DFT results

Calculations on NbNi3 (0 2 1) (space group #59) (spin-unpolarized) with r²SCAN+rVV10 yield an electron work function of 4.74 eV.

With r2SCAN meta-GGA, we obtain for the (001) surface of TaWN (space group P4/nmm) an electron work function of 2.60 eV.

Calculations on ThFeCo4 (11-20) (space group #187) with r2SCAN meta-GGA yield an electron work function of 3.92 eV.

Calculations on Mg5Au4Ge (1 1 0) (space group #123) with r2SCAN meta-GGA yield an electron work function of 4.00 eV.

Calculations on Ta5Nb5Mo2 (1 1 -1) (space group #12) with r2SCAN meta-GGA yield an electron work function of 3.88 eV.

With r2SCAN meta-GGA, we obtain for the (11-4) surface of Mg3AuGa3 (space group C2/m) an electron work function of 3.91 eV.

With r2SCAN meta-GGA, we obtain for Sc2MgGa2 (3 1 0) (space group #127) an electron work function of 3.89 eV.

With r2SCAN meta-GGA, we obtain for Co2PdNb4S12 (4 0 -1) (space group #12) (spin-unpolarized) an electron work function of 5.96 eV.

Calculations on YNiAl2 (1 7 0) (space group #63) (spin-unpolarized) with GGA-PBEsol yield an electron work function of 3.29 eV.

With GGA-PBEsol, we obtain for ditungsten boride (3 1 2) (space group #140) an electron work function of 4.65 eV.

With r2SCAN meta-GGA, we obtain for Zr4CuP (1 0 2) (space group #124) an electron work function of 3.46 eV.

With r2SCAN meta-GGA, we obtain for Ta2Mo (0 0 1) (space group #139) an electron work function of 3.93 eV.

With r2SCAN meta-GGA, we obtain for La3AuN (1 0 0) (space group #62) an electron work function of 2.41 eV.

With r2SCAN meta-GGA, we obtain for Nd2GaTe (10-17) (space group #166) an electron work function of 3.84 eV.

With r2SCAN meta-GGA, we obtain for SrPt2Zn4 (2 1 1) (space group #136) an electron work function of 3.71 eV.

With r2SCAN meta-GGA, we obtain for the (110) surface of Y2AgHg (space group Fm-3m) an electron work function of 3.52 eV.

Calculations on the (1 1 0) facet of polarite (PdBi) with r2SCAN meta-GGA yield an electron work function of 4.30 eV.

Calculations on Gd4Ni3C5 (0 0 1) (space group #12) with r2SCAN meta-GGA yield an electron work function of 2.60 eV.

With r2SCAN meta-GGA, we obtain for TiNiIr2 (1 1 1) (space group #123) (spin-unpolarized) an electron work function of 5.05 eV.

Calculations on Ta4ZnB (1 1 2) (space group #125) with r2SCAN meta-GGA yield an electron work function of 3.97 eV.

Calculations on MnP-type iridium monosilicide (0 1 0) (space group #62) with r2SCAN meta-GGA yield an electron work function of 4.93 eV. In the lab, IrSi (Pnma) shows a work function of 5.08 eV (photoemission in UHV).

Calculations on Ti3Zn2N (2 1 0) (space group #213) with r2SCAN meta-GGA yield an electron work function of 3.69 eV.

With r2SCAN meta-GGA, we obtain for MnAl2Ge (1 1 0) (space group #63) an electron work function of 4.60 eV.

With r2SCAN meta-GGA, we obtain for LuFe4Ge2 (1 3 0) (space group #58) an electron work function of 4.22 eV.